{"formula": "FeAlGe", "sg": "I4mm", "xc": "WC", "total magnetic moment per atom [μB per atom]": 0.3}
{"formula": "URhIn", "sg": "P-62m", "case": "+1.5% equibiaxial strain in (0001), other strain components zero", "xc": "HSE", "total magnetic moment per atom [μB per atom]": 0.8}
{"formula": "Ce2Pt4ZnSn3", "sg": "P-4m2", "case": "biaxially strained by -1.5% in the (110) plane", "xc": "SOGGA11", "total magnetic moment per atom [μB per atom]": 0.2}
{"formula": "Co2Ru2NiAg", "sg": "Amm2", "xc": "GGA-PBEsol", "total magnetic moment per atom [μB per atom]": 0.4}
{"formula": "Mn2Co3Ge", "sg": "P-3m1", "xc": "rMS-RPBEl", "total magnetic moment per atom [μB per atom]": 1.5}
{"formula": "MnFeCo2Si2", "sg": "Pmc21", "xc": "r²SCAN", "total magnetic moment per atom [μB per atom]": 1.1}
{"formula": "BiTl2FeO6", "sg": "P1", "case": "spiral order, spins rotating in 120° steps", "xc": "HISS", "total magnetic moment per atom [μB per atom]": 0.0}
{"formula": "wolframite-type FeWO4", "case": "+2.25% equibiaxial strain in (001), other strain components zero", "xc": "HSE", "total magnetic moment per atom [μB per atom]": 0.7}
{"formula": "Ti4CoCu8Al3", "sg": "P4/mmm", "case": "+1.6% biaxial strain in the (001) plane, other dimensions held", "xc": "GGA-PBEsol", "total magnetic moment per atom [μB per atom]": 0.2}
{"formula": "Sc4VP5", "sg": "Immm", "xc": "GGA-PBEsol", "total magnetic moment per atom [μB per atom]": 0.1}
{"formula": "Fe4RhGa5", "sg": "P4/mmm", "xc": "rSCAN", "total magnetic moment per atom [μB per atom]": 0.8}
{"formula": "Ca2RuZnO6", "sg": "I4/m", "xc": "GGA-PBEsol", "total magnetic moment per atom [μB per atom]": 0.2}
{"formula": "Pt4NiCu5", "sg": "P4/mmm", "case": "+1% biaxial strain in the (001) plane", "xc": "GGA-PBEsol", "total magnetic moment per atom [μB per atom]": 0.0}
{"formula": "MnFeCo3Pd3", "sg": "P4mm", "case": "lattice parameters set to MnFeCo3Ni3 values", "xc": "SCAN", "total magnetic moment per atom [μB per atom]": 1.5}
{"formula": "Ca4AgTiN2", "sg": "Amm2", "case": "on the lattice of Ca4AgSnN2", "xc": "GGA-PBEsol", "total magnetic moment per atom [μB per atom]": 0.4}
{"formula": "NiTiO3", "sg": "R32", "case": "biaxially strained by -1.5% in the (0001) plane", "observed": "unstrained NiTiO3 (R-3): saturation moment per atom 0.446 μB (in a saturating field, 1.5 K, pulsed-field magnetisation)", "xc": "r²SCAN", "remark": "not the ground state", "total magnetic moment per atom [μB per atom]": 0.4}
{"formula": "MgCrF5", "sg": "C2/c", "xc": "vdW-DF-C09", "total magnetic moment per atom [μB per atom]": 0.4}
{"formula": "MnF3", "sg": "C2/c", "case": "+−+− spin arrangement", "xc": "WC", "total magnetic moment per atom [μB per atom]": 0.0}
{"formula": "NiAuCo3In", "sg": "P-6m2", "xc": "WC", "total magnetic moment per atom [μB per atom]": 0.8}
{"formula": "ZrRuCoAl", "sg": "F-43m", "case": "lattice parameters set to ZrRuCoGa values", "xc": "PBEsol+SOC", "total magnetic moment per atom [μB per atom]": 0.0}
{"formula": "Ti2Co", "sg": "I4/mmm", "case": "under uniaxial strain of -1.2% in the [110] direction", "xc": "LDA", "total magnetic moment per atom [μB per atom]": 0.0}
{"formula": "MnFe2Pt", "sg": "I-4m2", "xc": "LDA", "remark": "not the ground state; doubtful", "total magnetic moment per atom [μB per atom]": 0.4}
{"formula": "MoMnTe4", "sg": "P-3m1", "xc": "r2SCAN+rVV10", "total magnetic moment per atom [μB per atom]": 0.5}
{"formula": "Mn5PtCo6", "sg": "Cmmm", "xc": "r²SCAN", "total magnetic moment per atom [μB per atom]": 2.3}
{"formula": "NpFe2", "sg": "Fd-3m", "observed": "saturation moment per atom 0.867 μB (cubic Laves phase (MgCu2 type), magnetization)", "xc": "r2SCAN+SOC", "remark": "doubtful", "total magnetic moment per atom [μB per atom]": 0.1}
{"formula": "CsRbRuCl4Br2", "sg": "I-4m2", "xc": "PBEsol+SOC", "total magnetic moment per atom [μB per atom]": 0.2}
{"formula": "Fe2Si", "sg": "P-3m1", "case": "(11-20)-layered antiferromagnetic order", "xc": "LDA", "remark": "doubtful: a label or description may not fit the structure that was computed", "total magnetic moment per atom [μB per atom]": 0.0}
{"formula": "Cu3Au-type Ni3In", "xc": "PBEsol+SOC", "total magnetic moment per atom [μB per atom]": 0.2}
{"formula": "L21 MnCo2Si", "case": "biaxially strained by -2.4% in the (001) plane", "observed": "unstrained MnCo2Si (L2_1 full Heusler, Fm-3m): saturation moment per atom 1.248 μB (100 K, SQUID magnetometry)", "xc": "LDA", "total magnetic moment per atom [μB per atom]": 1.2}
{"formula": "FeCoSi", "sg": "P3m1", "xc": "SOGGA11", "total magnetic moment per atom [μB per atom]": 0.9}
{"formula": "AgMnSi", "sg": "P4/nmm", "xc": "OFR2", "total magnetic moment per atom [μB per atom]": 0.7}
{"formula": "Co2AuCu2In", "sg": "P3m1", "case": "at 8 gigapascals", "xc": "LDA", "total magnetic moment per atom [μB per atom]": 0.3}